Calculated properties

MACE-MPA-0 (machine-learned potential) gives AuAgCd2 [No. 225] an elastic constant C11 of 74.06 GPa, an elastic constant C12 of 78.16 GPa and an elastic constant C44 of 37.65 GPa.
PBE gives ordered HgSe0.25Te0.75 [No. 160] (remark: doubtful) a shear modulus (Hill average) of 11.83 GPa, a Young's modulus (Hill average) of 31.94 GPa, an elastic constant C11 of 54.61 GPa, an elastic constant C12 of 29.02 GPa, an elastic constant C13 of 22.75 GPa and an elastic constant C33 of 61.99 GPa.
AM05 predicts that TiCr3N4 [No. 221] has a volume of 9 Å³ per atom.
r2SCAN predicts that BaCr2P2O10 [No. 70] has a magnetic moment of 0.3 μB per atom.
PBE gives BaSrHf2O6 [No. 123] (+1% (001) biaxial strain) an energy relative to the unstrained cell of 2.987 meV/atom and a mean in-plane stress, positive in tension of 3.492 GPa.
SevenNet-0 (machine-learned potential) predicts that AlSb [No. 205] has a volume of 28 Å³ per atom. Experiment gives AlSb (F-43m) a volume of 28.86 Å³/atom (diffraction).
PBEsol predicts that ordered CdS0.5Se0.5 [No. 160] (remark: without LO-TO splitting) has a highest zone-center phonon of 263 cm⁻¹.
LDA gives TiTaSi2 [No. 187] a lowest optical phonon at the zone centre (negative if imaginary) of 134.8 cm⁻¹.
PBE predicts that Sb2Ga2PAs3 [R3m] has a calculated band gap of 0.0 eV.
PBEsol predicts that TiRh [No. 187] (cell parameters taken from TiCo) has a density of states within about 0.2 eV of the Fermi level of 1.073 states/eV per atom and a mean Fermi velocity of 3.093 10⁵ m/s.
PET-OMat-S (machine-learned potential) predicts that Rb2CuAsCl6 [No. 164] has a lowest optical phonon at the zone centre (negative if imaginary) of -53.12 cm⁻¹.
PET-MAD-S 1.6+D3(BJ) (machine-learned potential) predicts that trigonal Te has a lowest optical phonon at the zone centre (negative if imaginary) of 86.13 cm⁻¹.